| Crystal | Symmetry | expt. | Theory | Atomic volume [Å³/atom] |
|---|---|---|---|---|
| Sc<sub>5</sub>Ir<sub>4</sub>Pd | P4/mmm, No. 123 | - | PET-OMAD-S (machine-learned potential) | 16 |
| ordered CdS<sub>0.6</sub>Te<sub>0.4</sub> | Imm2, No. 44 | - | Stillinger-Weber (force field) | 28 |
| Zr<sub>6</sub>CoIn<sub>2</sub> | P-62m, No. 189 | - | DFT-PBEsol | 21 |
| CuHg<sub>2</sub>AlTe<sub>3</sub>Se | Pc, No. 7 | - | DFT-PBEsol | 29 |
| Ta2NbWRu2 | Cmmm, no. 65 | - | DFT-PBEsol | 16 |
| Cd<sub>5</sub>SeS<sub>2</sub>Te<sub>2</sub> | Cm, No. 8 | - | DFT-r2SCAN | 30 |
| Ta<sub>3</sub>TiCu<sub>3</sub> | P-6m2, No. 187 | - | PET-OMAD-S (machine-learned potential) | 15 |
| Au<sub>2</sub>Ag<sub>2</sub>Ga | C2/c, No. 15 | - | DFT-r2SCAN | 17 |
| TiNi2Al | Fm-3m | - | DFT-r2SCAN | 12 |
| Ca2Cu2AsSb | P-6m2 | - | DFT-PBEsol | 21 |
| SrZnCl4 | I41/a | - | PET-OMAD-S (machine-learned potential) | 25 |
| MgPt<sub>2</sub>Ga<sub>2</sub> | Pmmn, No. 59 | - | PET-MAD-S 1.6 (machine-learned potential) | 17 |
| Cs<sub>3</sub>Ag<sub>2</sub>Cl<sub>3</sub>I<sub>2</sub> | I4/mmm, No. 139 | - | DFT-r2SCAN | 42 |
| MnFe<sub>3</sub>Pt | Fmm2, No. 42 | - | SevenNet-l3i5 (machine-learned potential) | 12 |
| ilmenite ZnSnO<sub>3</sub> | - | - | rigid-ion Morse (force field) | 11 |
| Sb<sub>4</sub>In<sub>2</sub>Se<sub>7</sub>SCl<sub>2</sub> | P1, No. 1 | - | PET-OMAD-S (machine-learned potential) | 24 |
| TiMnCoGe | F-43m | - | DFT-PBEsol | 12 |
| V<sub>3</sub>Ni<sub>2</sub>Ir | C2/m, No. 12 | - | DFT-PBEsol | 12 |
| Y<sub>5</sub>NiAu<sub>4</sub> | P4/mmm, No. 123 | - | DFT-r2SCAN | 22 |
| TaW<sub>3</sub>Mo<sub>4</sub> | Immm, No. 71 | - | PET-OMat-S (machine-learned potential) | 16 |
| TaAlCo<sub>3</sub>Cu | R3m, No. 160 | - | EAM (force field) | 13 |
| ordered Hg<sub>0.25</sub>Mg<sub>0.75</sub>Te | Cm, No. 8 | - | DFT-PBEsol | 34 |
| MgAu2Zn5 | C2/m | - | PET-MAD-S 1.6 (machine-learned potential) | 16 |
| Ti<sub>4</sub>AlSiC<sub>2</sub> | P-6m2, No. 187 | - | PET-OMat-S (machine-learned potential) | 13 |
| La<sub>3</sub>Y<sub>2</sub>GaSe<sub>4</sub> | Cm, No. 8 | - | PET-OMAD-S (machine-learned potential) | 26 |
| Ba<sub>4</sub>RhP | P-1, No. 2 | - | PET-OMat-S (machine-learned potential) | 49 |
| CdBe<sub>2</sub>HgTe<sub>4</sub> | I-4, No. 82 | - | DFT-HSE06 | 28 |
| orthorhombic NiGe | - | volume = 13.40 Å³/atom (diffraction) | DFT-PBEsol | 13 |
| Ba<sub>8</sub>Te<sub>2</sub>SeSI<sub>4</sub> | Immm, No. 71 | - | DFT-PBEsol | 39 |
| MgGa<sub>2</sub>GeN<sub>4</sub> | Pmm2, No. 25 | - | DFT-HSE06 | 12 |
| Y<sub>4</sub>Au<sub>2</sub>InGa | C2/m, No. 12 | - | DFT-PBEsol | 23 |
| ZrCo<sub>2</sub>Ni<sub>4</sub> | I4/mmm, No. 139 | - | PET-OMat-S (machine-learned potential) | 12 |